How well do first-principles methods describe cubic perovskite RbNiF3?

Lattice constant a
- calculated, r2SCAN: 4.059 Å
- calculated, PBEsol: 4.037 Å
- calculated, PBE: 4.125 Å
- experiment: 4.077 Å (cubic perovskite, metastable high-pressure phase)
- experiment: 4.07 Å (3C perovskite, X-ray diffraction)
- experiment: 4.074 Å